First-principles data

crystal	symmetry	case	experiment	functional	V/N [A^3/atom]
SrTiO3	P4mm	-	SrTiO3 (Pm-3m): volume = 11.85 Å³/atom (diffraction)	PBE	12.4
ordered Ga0.5Al0.5	Cm	-	-	PBEsol	16.9
zincblende BeO	-	(111)-plane biaxial strain: +0.8%	unstrained BeO (P63mc): volume = 6.90 Å³/atom (diffraction)	WC	7.0
Hf2Y	R-3m	-	-	PBEsol	24.0
Hf2Zr3O10	I4/mmm	-1.5% biaxial strain in the (001) plane	-	MACE-MPA-0 (machine-learned potential)	10.9
NaMgCrF6	P321	-	-	PBE+U	12.3
Pb2BiNbO6	Pmm2	-	-	rev-vdW-DF2	17.0
CuO	P42/mmc	-0.75% strain applied along the [001] axis	unstrained CuO (C2/c): volume = 10.11 Å³/atom (diffraction)	PET-OMAD-S (machine-learned potential)	10.7